Relaxed structures from a DFT study of InGaZnO4 (R3m) with Nb on 25% of the Ga sites (3.1×10²¹ cm⁻³); crystal with Ga and Zn in separate layers, periodic array of neutral dopants, at the undoped r2SCAN lattice

They can include metastable forms, forms that only their symmetry keeps from distorting, and reference structures, such as a clean host or a free molecule. Many lattices were held, and may come from another functional.

A doped cell (Ga3In4NbZn4O16, net moment 1.3 μB), relaxed in r2SCAN on the undoped crystal's lattice:
{"group": "R3m", "cell": {"a": 6.621, "c": 25.765}, "sites": [["Ga", "9b", 0.0032, 0.5016, 0.0681], ["In", "3a", 0, 0, 0.2844], ["In", "9b", 0.0024, 0.5012, 0.2831], ["Nb", "3a", 0, 0, 0.0696], ["O", "3a", 0, 0, 0.1506], ["O", "3a", 0, 0, 0.403], ["O", "3a", 0, 0, 0.5755], ["O", "3a", 0, 0, 0.9897], ["O", "9b", 0.0075, 0.5037, 0.4023], ["O", "9b", 0.1671, 0.3343, 0.3264], ["O", "9b", 0.1672, 0.3343, 0.9106], ["O", "9b", 0.1675, 0.3349, 0.4776], ["Zn", "3a", 0, 0, 0.4996], ["Zn", "9b", 0.0057, 0.5028, 0.5024]]}

A doped cell (3 Ga, 4 In, 1 Nb, 16 O and 4 Zn atoms, net moment 1.3 μB), relaxed in r2SCAN on the undoped crystal's lattice:
28
Lattice="-3.3106 5.7342 0 6.6213 0 0 0 -3.8228 -8.5883" pbc="T T T"
Zn -1.641 -0.962 -8.578
O 1.636 0.967 -8.146
O 0.022 -1.923 -8.019
O 3.308 -1.909 -8.029
O -1.66 0.958 -8.029
Ga 0.01 -1.917 -6.062
Ga 3.307 -1.829 -6.055
O 4.981 -0.965 -6.088
O 1.664 -0.932 -6.089
Ga -1.729 0.916 -6.055
Nb 1.463 1.066 -6.083
O 3.294 1.89 -6.089
O -0.164 2.005 -6.062
O 1.649 0.959 -4.053
O 4.964 0.96 -4.111
O -0.006 3.822 -4.111
O 3.328 3.812 -4.13
In 4.969 -0.958 -3.054
In 1.651 -0.969 -3.015
In -0.02 1.923 -2.976
In 3.32 1.919 -3.015
O -0.007 -0.005 -1.993
O 3.309 0 -2.008
O 1.657 2.875 -1.993
O -1.665 2.872 -1.947
Zn 3.255 0.031 -0.088
Zn 1.658 2.852 -0.05
Zn 0.012 0.006 -0.05
